Calculated properties

[HSE06 hybrid DFT] Zr2PdAu3 [#99]: lowest optical phonon at the zone centre (negative if imaginary) = 66.54 cm⁻¹
[GGA-PBEsol] K2GeBr4 [C2/m] (remark: without LO-TO splitting): highest zone-center phonon frequency = 155 cm-1
[HSE06 hybrid DFT] Sr4Au6GaSi [#42] (remark: doubtful: the cell and its end members may not have kept one structure): energy of mixing from Sr2Au3Ga and Sr2Au3Si in the Pmm2 structure = -6.312 meV/atom
[PBEsol+D3] BaSr2As2 [#164]: hole mass (harmonic mean over directions) = 0.485 m_e
[PET-MAD-S 1.6 (machine-learned potential)] face-centered cubic Ir, -0.8% [110] uniaxial strain: volume = 14 Å³/atom; vs expt.: unstrained Ir (Fm-3m): volume = 14.15 Å³/atom (diffraction)
[DFT-LDA] MgLa2Al [#225]: volume = 27 Å³/atom
[PBEsol+D4+SOC] FrCs3Br4 [#65]: lowest optical phonon at the zone centre (negative if imaginary) = 20.90 cm⁻¹
[GGA-PBEsol] ordered PbSe0.8Te0.2 [#166], +1% isotropic strain within the (0001) plane (remark: without LO-TO splitting): highest zone-center phonon frequency = 142 cm-1
[HISS+SOC] V2Ta [#164], lattice parameters set to V2W values: density of states within about 0.2 eV of the Fermi level = 1.110 states/eV per atom, mean Fermi velocity = 3.115 10⁵ m/s
[optB88-vdW] SrPt3Si2 [#191] (remark: doubtful): density of states within about 0.2 eV of the Fermi level = 0.552 states/eV per atom
[r2SCAN meta-GGA] Nb3N5 [#63]: formation energy = -1.1 eV/atom
[PET-MAD-S 1.6 (machine-learned potential)] RaBe2AsP [#63]: transverse speed of sound in a polycrystal = 2.531 km/s, elastic Debye temperature = 306.7 K
[WC] SrCdSi [P63/mmc] (remark: without LO-TO splitting): highest zone-center phonon frequency = 281 cm-1
[r2SCAN+rVV10] ordered Ga0.75Al0.25N [#160], -0.8% [11-20] uniaxial strain: energy relative to the unstrained cell = 0.688 meV/atom, uniaxial stress, positive in tension = -2.497 GPa
[HSE06 hybrid DFT] GdSnC [#129] (remark: doubtful: it relaxed to a cell whose proportions differ from the given one's by over 8%): lowest optical phonon at the zone centre (negative if imaginary) = -200.2 cm⁻¹
[PET-MAD-S 1.6 (machine-learned potential)] NaIrTe2 [#160]: shear modulus (Hill average) = 14.37 GPa, Young's modulus (Hill average) = 39.30 GPa, elastic constant C11 = 99.81 GPa, elastic constant C12 = 39.58 GPa, elastic constant C13 = 30.73 GPa, elastic constant C33 = 60.39 GPa